With r2SCAN+U, we obtain for thortveitite-type Mn2P2O7 (C2/m) a calculated direct band gap of 4.32 eV.

With HSE, we obtain for Na2Ba2SnO5 (P4/mmm, #123) a calculated direct band gap of 3.50 eV.

With r²SCAN, we obtain for silicon dioxide (I41/amd, #141) a magnetic moment of 0.00 μB/atom.

With GGA-PBE, we obtain for B4CN4 (Cm) a calculated energy band gap of 3.24 eV.

Calculations on KZnN (P63/mmc, #194) with r2SCAN+rVV10 yield a magnetic moment of 0.00 μB/atom.

Calculations on ordered Zr0.5Ti0.5Cu (Fm-3m, #225) with r²SCAN yield a largest site-resolved magnetic moment of 0.92 Bohr magnetons, a Js of 0.33 T, a magnitude of the spin polarization at the Fermi level of 17 % and an E(lowest non-FM order) − E(FM) of 50 meV per magnetic atom.

With r2SCAN+rVV10, we obtain for Rb2Cr3Mo3S6 (P-6) a volume per atom of 20.8 A^3/atom.

With r²SCAN, we obtain for AcSCl (P4/nmm, #129) a formation energy from the elements of -2.69 eV per atom.

Calculations on Be10B3C2 (I4/mmm, #139) with r²SCAN yield a magnetic moment of 0.00 μB/atom.

Calculations on La2MgO4 (P42/ncm, #138) with HSE yield a calculated direct band gap of 4.63 eV.

With r²SCAN, we obtain for KCuF4 (P4/mbm) a volume per atom of 13.7 A^3/atom.

Calculations on BaCuGaH6 (P3m1) with HSE yield a calculated direct band gap of 2.10 eV.

With GGA-PBE, we obtain for low-cristobalite aluminum orthophosphate a volume per atom of 15.8 A^3/atom. In the lab, AlPO4 (P3221) shows a volume of 12.88 Å³/atom (298 K, diffraction).

Calculations on zinc titanium nitride (P3m1, #156) with HSE yield a calculated energy band gap of 2.21 eV.

Calculations on cobalt(III) fluoride (Immm, #71) with r2SCAN+U yield a formation energy from the elements of -2.12 eV per atom. Experiment gives CoF3 (R-3c) a formation enthalpy of -185 kcal/mol, or -2.01 eV/atom (298 K).

Calculations on Co3Ni (I4/mmm, #139) with r²SCAN yield a largest site-resolved magnetic moment of 2.01 Bohr magnetons, a Js of 1.70 T, a magnitude of the spin polarization at the Fermi level of 61 % and an E(lowest non-FM order) − E(FM) of 168 meV per magnetic atom.